DFT results

DFT (r2SCAN) run on Cd7ZnSe5Te3 (P3m1), Br substituting for Se (site 3 of 5), 1 in 15 finished: calculated widest gap near the Fermi level = 0.316 eV, calculated gap between filled and empty levels = 0.000 eV
hybrid DFT (HSE06) run on magnesium silver tin sulfide (MgAg₂SnS₄) (P4̄2m), Zn substitutional on Ag, 1 in 8 finished: calculated widest gap near the Fermi level = 1.357 eV, calculated gap between filled and empty levels = 0.000 eV
DFT (r2SCAN) run on ordered CsLi₂As₀.₅Sb₀.₅ (Pmm2) finished: calculated widest gap near the Fermi level = 1.062 eV, calculated gap between filled and empty levels = 1.062 eV
hybrid DFT (HSE06) run on Cd₂HgSeTe₂ (P3m1), Zn substitutional on Hg (next to 4 Te), 12.5% Zn finished: calculated widest gap near the Fermi level = 0.453 eV, calculated gap between filled and empty levels = 0.453 eV
PBE0 run on Mg2NiBr6 (C2/m), Cl substituting for Br (next to 2 Mg and 1 Ni), 1 in 18 (remark: doubtful) finished: calculated widest gap near the Fermi level = 4.343 eV
hybrid DFT (HSE06) run on ordered InP₀.₇₅As₀.₁₂₅Sb₀.₁₂₅ (Pm), neutral Sb on the In site (site 3 of 8), 32-atom cell finished: calculated widest gap near the Fermi level = 0.235 eV, calculated gap between filled and empty levels = 0.235 eV
r2SCAN+rVV10 run on double perovskite strontium aluminum niobate, Fe substitutional on Al, 1 in 4 finished: calculated widest gap near the Fermi level = 1.166 eV, calculated gap between filled and empty levels = 1.166 eV
hybrid DFT (HSE06) run on ordered BaS₀.₂₅Se₀.₇₅ (Pmmm), Te substitutional on Se (site 1 of 2), 8.33% Te finished: calculated widest gap near the Fermi level = 2.761 eV, calculated gap between filled and empty levels = 2.761 eV
r2SCAN-L run on rhombohedral BaTiO3 (R3m) finished: calculated widest gap near the Fermi level = 2.587 eV, calculated gap between filled and empty levels = 2.587 eV [experiment: BaTiO3 (tetragonal perovskite): band gap 3.2 eV (approximate value)]
hybrid DFT (HSE06) run on cadmium carbodiimide (CdCN₂) (R3̄m), As substitutional on N, 1 in 16 finished: calculated widest gap near the Fermi level = 2.777 eV, calculated gap between filled and empty levels = 2.777 eV
TASK run on calcium tin oxide (Ca₆Sn₂O) (Fm3̄m), neutral Sn-site vacancy, 36-atom cell (remark: doubtful: the moment doesn't fit the electron count, so bands are partly filled on this k-mesh) finished: calculated widest gap near the Fermi level = 0.340 eV, calculated gap between filled and empty levels = 0.000 eV
r2SCAN+D3(BJ) run on scandium cadmium indium oxide (Sc₃Cd₂InO₈) (Cm) finished: calculated widest gap near the Fermi level = 2.286 eV, calculated gap between filled and empty levels = 2.286 eV
hybrid DFT (HSE06) run on BaCdOPo (P6₃mc), neutral native Ba interstitial, 32-atom cell finished: calculated widest gap near the Fermi level = 1.200 eV, calculated gap between filled and empty levels = 0.000 eV
HSE06+D3(BJ) run on Te₂Se (R3m), neutral Te-site vacancy (6-fold site), 48-atom cell finished: calculated widest gap near the Fermi level = 1.022 eV, calculated gap between filled and empty levels = 1.022 eV
r2SCAN+rVV10 run on gallium monosulfide (GaS) (R3̄m) finished: calculated widest gap near the Fermi level = 2.093 eV, calculated gap between filled and empty levels = 2.093 eV [experiment: GaS (3-layer polytype, R-3m): band gap 2.55 eV (film, room-temperature photoluminescence)]
hybrid DFT (HSE06) run on thortveitite (scandium pyrosilicate) (C2/m), C substitutional on Si, 1 in 6 finished: calculated widest gap near the Fermi level = 5.996 eV, calculated gap between filled and empty levels = 5.996 eV